Q: What does HSE06@PBE give for the (0001) face of α-Ga2O3 (film thickness 9.0 Å)?
A: The VBM depth below vacuum is 8.2 eV.

Task: estimate the PW91 result for the neutral point defect v_O in KNa2AuO2 (#58) (24-atom supercell, referenced to the pure elements).
Answer: defect formation enthalpy ΔH_f 3.4 eV

Task: estimate the PET-OMAD-S+D3(BJ) (machine-learned potential) result for a 2D slab of In2TeSe (#160) (1 monolayer).
Answer: ΔE_f -0.2 eV per atom

Task: estimate the PBEsol result for the (010) surface of TiMo3N2 (Imm2) (4.2 Å film).
Answer: density of states within about 0.2 eV of the Fermi energy 0.736 states/eV per atom

Q: What does LDA give for the (11-20) face of KBrF6 (#148) (film thickness 11.3 Å) (remark: doubtful: it includes the strain energy of another functional's geometry)?
A: The γ_surf is 0.2 J/m2.

Q: What does PBE give for a (100) surface slab of RuCoSi2 (approximately 9 Å thick, with Pd on the outermost Ru sites)?
A: The magnetic moment is 0.1 μB per atom.

Task: estimate the PBE+D3 result for a 2D slab of Sb2S3 (#166) (2L).
Answer: VBM depth below vacuum 5.6 eV

Task: estimate the HSE06 result for a 2D slab of BeCl2 (#164) (3L).
Answer: E_vac − E_CBM 1.2 eV

Task: estimate the PBEsol result for the (11-20) face of KTiS2 (#166) (film thickness 3.7 Å).
Answer: magnetic moment 0.2 μB per atom

Task: estimate the AM05 result for W2SeS3 (Cm) (remark: doubtful: it includes the strain energy of another functional's geometry).
Answer: mixing enthalpy with respect to R3m WS2 and R3m WSe2 0.682 meV atom⁻¹

Q: What does PBEsol give for the (11-20) face of TaWC (#156) (film thickness 6.1 Å)?
A: The mean nearest-neighbour distance is 2.084 angstrom, the distance between the top and bottom atomic planes of the slab is 4.662 angstrom and the minimum atomic pair distance r_min is 2.034 angstrom.

Task: estimate the PBEsol result for ZrTa2C3 (#164).
Answer: unit-cell parameter a 3.186 angstrom, c-axis length 7.819 angstrom, density 11.81 g/cc, mean nearest-neighbour distance 2.238 angstrom and minimum atomic pair distance r_min 2.222 angstrom

Q: What does PET-MAD-S 1.6 (machine-learned potential) give for the (100) face of LaAl4 (#139) (film thickness 4.3 Å)?
A: The γ_surf is 1.1 J/m2.

Task: estimate the PBE result for the point defect As_Ge in CaGaGe (#194) (sublattice concentration 1/12) (remark: doubtful: it includes the strain energy of another functional's geometry).
Answer: energy of substitution -0.2 eV

Task: estimate the PBE result for Li4AlGa3O8 (C2).
Answer: mixing enthalpy with respect to P41212 LiAlO2 and P41212 LiGaO2 2.458 meV atom⁻¹

Task: estimate the r²SCAN result for the neutral point defect v_Mg (site 3 of 4) in Mg7ZnO8 (#65) (simulation box of 64 atoms).
Answer: mean radial displacement of the defect's first coordination shell (positive outward) 0.159 angstrom and maximum atomic displacement in the host lattice 0.186 angstrom

Task: estimate the PBE0 result for a 2D slab of InGaSSe (#160) (3L) (remark: doubtful).
Answer: E_vac − E_CBM 3.4 eV

Q: What does PBE give for the (11-20) surface of InGaPAs (R3m) (6.2 Å film)?
A: The VBM depth below vacuum is 5.1 eV.

Q: What does MACE-MPA-0 (machine-learned potential) give for GaAlNP (#160)?
A: The ΔE_f is -0.5 eV per atom.

Task: estimate the PBEsol result for the point defect Hf_In (site 2 of 3) in In3GaAlSb5 (#160) (sublattice concentration 1/12) (remark: doubtful: the moment doesn't fit the electron count, so bands are partly filled on this k-mesh).
Answer: calculated HOMO-LUMO energy gap ΔE_HL 0.000 eV

Task: estimate the PBE result for the neutral point defect Ti_Zr in ZrTiO4 (#119) (simulation box of 30 atoms).
Answer: mean radial displacement of the defect's first coordination shell (positive outward) -0.101 angstrom and maximum atomic displacement in the host lattice 0.112 angstrom

Task: estimate the rev-vdW-DF2 result for a 2D slab of Hf3ZrS8 (#10) (1 monolayer).
Answer: VBM depth below vacuum 6.6 eV

Q: What does PBE give for MnReNi4In2 (#123)?
A: The density is 10.36 g/cc, the mean nearest-neighbour distance is 2.616 angstrom, the mean Mn–neighbor distance (8 nearest neighbors) is 2.693 angstrom and the mean Re–neighbor distance (8 nearest neighbors) is 2.591 angstrom.

Task: estimate the LDA result for the (11-20) face of In2NP (#160) (film thickness 5.7 Å).
Answer: E_vac − E_CBM 4.8 eV

Measurements on SnSe (alpha phase monolayer, staggered black-phosphorus type, Pnma) find a band gap of 2.12 eV (monolayer, film, 4.2 K, scanning tunneling spectroscopy).
Q: What does HSE06@PBE give for a sheet of alpha-SnSe (Pnma) (1 layer)?
A: The calculated band gap is 1.5 eV.

Task: estimate the PBEsol result for the neutral point defect O_i in Na2Be3S4 (#187) (simulation box of 27 atoms).
Answer: maximum atomic displacement in the host lattice 0.982 angstrom

Q: What does r²SCAN give for a neutral Nb-on-Ta antisite in TaNb2N3 (P-6m2) (24-atom cell)?
A: The density of states within about 0.4 eV of the Fermi energy is 0.086 states/eV per atom.

Q: What does r²SCAN+SOC give for the point defect Ga_Sn in SnSi3C2Ge2 (#156) (sublattice concentration 1/4)?
A: The density of states within about 0.4 eV of the Fermi energy is 0.094 states/eV per atom.

Task: estimate the PBEsol result for Ir substituting for Ta (site 1 of 2) in LuScTa2O8 (P2) (1 in 4).
Answer: unit-cell parameter a 4.868 angstrom, lattice parameter b 5.646 angstrom, c-axis length 5.173 angstrom, mean dopant–neighbour distance over the 6 closest atoms 1.976 angstrom and per-atom volume change ΔV/V_0 -0.518 %

Q: What does r²SCAN give for C substituting for N (site 3 of 4) in ScIn3N4 (Pm) (6.25% C)?
A: The unit-cell parameter a is 5.689 angstrom, the lattice parameter b is 3.522 angstrom, the c-axis length is 6.169 angstrom, the mean dopant–neighbour distance over the 4 closest atoms is 2.198 angstrom and the per-atom volume change ΔV/V_0 is 0.679 %.

Q: What does PBE give for the point defect N_O in InCu3O2 (#166) (sublattice concentration 1/8)?
A: The density of states within about 0.4 eV of the Fermi energy is 0.172 states/eV per atom.

Task: estimate the r²SCAN result for the point defect F_O (site 6 of 6) in Pb3ZrTi2O9 (#99) (sublattice concentration 1/18).
Answer: energy of substitution -0.3 eV